DFT results

Cu [I4/mmm] by GFN1-xTB (tight binding) → average volume per atom 14.1 Å3/atom [experiment: Cu (Fm-3m): volume = 11.81 Å³/atom (diffraction)]
W8SiCN6 [Fmm2] by PBEsol → d_max from C to its first coordination shell 2.377 Å